Calculated properties

| Formula | Symmetry | Case | lab value | Theory | Remark | Calculated VBM–CBM gap [eV] |
|---|---|---|---|---|---|---|
| PbAt2 | R-3m | sheet, 2 layers | - | r2SCAN+rVV10 | - | 2.19 |
| RbLiRhF6 | P312 | - | - | r2SCAN+rVV10 | - | 0.37 |
| SrZnO2 | No. 62 | (100) face, 8.7 Å film | SrZnO2 (Pnma): band gap = 3.95 eV (nanostructure, optical absorption edge) | HSE06 | doubtful: the cells may differ in a second way, such as a distortion that only some of them made, so their differences needn't come from the stated change | 2.66 |
| CaMnRuGe2 | No. 119 | - | - | HSE06 | - | 0.00 |
| V3W3Mo2 | No. 71 | (010) face, 10.9 Å film | - | r2SCAN | - | 0.00 |
| MgLa2VO6 | No. 148 | (11-20) face, 8.3 Å film | - | HSE06 | - | 2.56 |
| Ba3In2O6 | No. 139 | - | band gap = 2.8 eV (tetragonal, powder) | LDA | - | 0.87 |
| WIr2In | No. 123 | (110) face, 12.1 Å film | - | HSE06 | - | 0.00 |
| Tl4InBr5 | No. 87 | (110) face, 7.3 Å film | - | HISS+SOC | - | 2.93 |
| Zn2In2O5 | No. 160 | - | Zn2In2O5 (phase not stated): band gap = 2.8 eV (n-type conducting) | PBEsol | - | 0.78 |
| TiNiSnS3 | P21/m | sheet, 2 layers | - | LDA | - | 0.00 |
| Mg3Zn4CdS2Se2Te4 | No. 1 | - | - | MN15 | - | 3.47 |
| PbSnSTe | No. 11 | (010) face, 4.3 Å film | - | GW (G0W0 from r2SCAN) | - | 2.45 |
| SrMgPd2Hg | No. 22 | - | - | MS2 | - | 0.00 |
| Hg2Zn2S3Te | No. 156 | (11-20) face, 8.1 Å film | - | HISS | - | 2.11 |
| V5GaGe2 | No. 140 | (101) face, 8.5 Å film | - | PBEsol | - | 0.00 |